According to PBEsol, CuMnCl4 [Cmmm] (remark: doubtful) has a volume of 19.9 Å³ per atom.

At the LDA level, ordered Ge₀.₅Si₀.₅O₂ [Cmmm] (+4.5% shear strain between [001] and [010]) shows a static dielectric constant of 12.0.

At the AM05 level, MnCrO₂ [I4₁/amd] shows a density of states within about 0.2 eV of the Fermi level of 0.327 states/eV per atom, a spin polarisation near the Fermi level of -4.32 % and a largest spin moment on one atom of 4.150 μB.

At the PBEsol level, C54 titanium disilicide (-1% uniaxial strain along [010]) shows a density of states within about 0.2 eV of the Fermi level of 0.363 states/eV per atom, an energy relative to the unstrained cell of 1.746 meV/atom and a uniaxial stress, positive in tension of -3.462 GPa.

At the PET-MAD-S 1.6 (machine-learned potential) level, InScN2 [P3m1] (-1% biaxial strain in the (0001) plane) shows a volume of 14.9 Å³ per atom.

At the PBEsol level, Co₄B₃ [C2/c] (+3% uniaxial strain along [010], other dimensions held) shows a density of states within about 0.4 eV of the Fermi level of 0.944 states/eV per atom, a spin polarisation near the Fermi level of -20.70 %, a largest spin moment on one atom of 0.285 μB, an energy relative to the unstrained cell of 9.513 meV/atom and a uniaxial stress, positive in tension of 12.43 GPa.

At the r²SCAN+rVV10 level, In6Te [R-3m] shows a calculated band gap of 0.25 eV.

According to EAM (force field), fluorite-type Al₂Cu (remark: without LO-TO splitting) has a highest zone-center phonon frequency of 234 cm⁻¹.

According to PBEsol, Cd₂MgSe₃ [P3m1] (+1.5% uniaxial strain along [1-100]) has a lattice constant a of 4.309 Å, a lattice constant c of 10.38 Å, a density of 4.894 g/cm³, a mean distance to the nearest neighbour of 2.603 Å, a shortest distance from Cd to its first shell of neighbours of 2.627 Å and a longest distance from Cd to its first shell of neighbours of 2.634 Å.

According to MACE-MPA-0 (machine-learned potential), LaLi₂Al₃ [P6/mmm] has a volume of 19.4 Å³ per atom.

According to PBE, LaCuZn [Imm2] (on the lattice of CeCuZn) has a mean distance to the nearest neighbour of 2.761 Å and a mean distance from the La site to its 14 nearest neighbours of 3.159 Å.

According to PBEsol, D0a TaNi₃ (-2.4% uniaxial strain along [001]) has a longest distance from Ni to its first shell of neighbours of 2.609 Å and a mean transverse strain of 0.785 %.

When unstrained LaNiSi (I41md) is measured, a = 4.178, c = 14.066 Å (powder XRD). At the LDA level, LaNiSi [I4₁md] (-1% biaxial strain in the (001) plane) shows a lattice constant a of 4.072 Å, a lattice constant c of 13.77 Å, a density of 6.566 g/cm³, a mean distance to the nearest neighbour of 2.554 Å, a shortest distance from Ni to its first shell of neighbours of 2.323 Å and a longest distance from Ni to its first shell of neighbours of 2.324 Å.

At the PBEsol level, Pb₂HfZrO₆ [R3m] (-0.5% uniaxial strain along [11-20]) shows a lattice constant a of 5.842 Å, a lattice constant c of 14.55 Å, a density of 9.068 g/cm³, a mean distance to the nearest neighbour of 2.107 Å, a shortest distance from Zr to its first shell of neighbours of 2.031 Å and a longest distance from Zr to its first shell of neighbours of 2.171 Å.

At the PBE level, In2AlP3 [P3m1] shows a hole mass (harmonic mean over directions) of 0.215 m_e.

According to rev-vdW-DF2, W3MoSe4Te4 [Pm] (+2.4% uniaxial strain along [100]) has a longest distance from Se to its first shell of neighbours of 2.573 Å and a mean transverse strain of -0.492 %.

At the PBE level, ordered Cd₀.₄Zn₀.₆S [R3m] (+3.6% biaxial strain in the (0001) plane) shows a mean electron effective mass of 0.13 electron masses.

According to HSEsol, VCuCl₂F [P2/m] (remark: not the ground state) has a net magnetic moment of 0.60 μB per atom.

According to PBEsol, Zn2HgS2Te [P3m1] (on the lattice of Cd2HgS2Te) has a shear modulus (Hill average) of 15.70 GPa, a Young's modulus (Hill average) of 39.41 GPa, an elastic constant C11 of 41.46 GPa, an elastic constant C12 of 18.44 GPa, an elastic constant C13 of 13.03 GPa and an elastic constant C33 of 73.81 GPa.

According to rev-vdW-DF2, GaB7N4As4 [Pmm2] has a density of 3.826 g/cm³, a mean distance to the nearest neighbour of 1.634 Å, a lattice constant a of 6.103 Å, a lattice constant b of 6.726 Å, a lattice constant c of 5.299 Å and a mean distance from the As site to its 3 nearest neighbours of 1.932 Å.

At the PBE level, NiCo₃Si₈ [Cmmm] (+0.8% biaxial strain in the (010) plane) shows a lattice constant a of 7.645 Å, a lattice constant b of 10.64 Å, a lattice constant c of 3.826 Å, a density of 4.908 g/cm³, a mean distance to the nearest neighbour of 2.318 Å and a shortest distance from Co to its first shell of neighbours of 2.313 Å.

According to PBE, B2 TiCu [Pm3̄m] (started as P4/mmm) has a mean Fermi velocity of 3.031 10⁵ m/s, a largest spin moment on one atom of 0.631 μB and an energy relative to the CuPt type structure of -161.5 meV/atom.

At the PBEsol level, FeRhPtAl [Pmmm] (+3% uniaxial strain along [010], other dimensions held) shows a mean distance to the nearest neighbour of 2.618 Å, a shortest distance from Pt to its first shell of neighbours of 2.618 Å and a longest distance from Pt to its first shell of neighbours of 2.868 Å.

As measured, LiBiO3 (Pccn) has an optical gap of 1.8 eV (diffuse reflectance). According to PBE0@PBE, lithium bismuthate [R3̄c] has a calculated band gap of 2.42 eV.

According to PBE0@PBE, AlInGa₄As₆ [Cm] (+3.6% biaxial strain in the (001) plane) (remark: doubtful: a single step from semilocal orbitals may not be sound here) has a calculated smallest direct gap of 0.738 eV.

According to PET-OMAD-S (machine-learned potential), ordered Ta₀.₂Nb₀.₈N [R3̄m] has a shear modulus (Hill average) of 153.6 GPa, a Young's modulus (Hill average) of 400.0 GPa, an elastic constant C11 of 529.8 GPa, an elastic constant C12 of 215.3 GPa, an elastic constant C13 of 270.4 GPa and an elastic constant C33 of 459.7 GPa.

At the MACE-MPA-0+D3(BJ) (machine-learned potential) level, InScO₃ [P3m1] shows a lowest optical phonon at the zone centre (negative if imaginary) of 65.31 cm⁻¹.

According to PBE, HfTiV₂O₈ [Cm] (remark: doubtful: the gap is so narrow that the bands may be inverted) has a mean electron effective mass of 1.68 electron masses.

According to LDA, TiMoN [R3m] has a volume of 11.8 Å³ per atom.

At the PBE level, L12 LuAl₃ (+2% biaxial strain in the (001) plane) shows a lowest optical phonon at the zone centre (negative if imaginary) of 148.8 cm⁻¹.

According to HSE06@PBE, Na₃HF₂ [C2/m] has a calculated smallest direct gap of 5.386 eV.

According to r2SCAN, Pb₃ZrTi₂O₉ [Cmmm] (at 2 GPa) has a calculated smallest direct gap of 2.476 eV.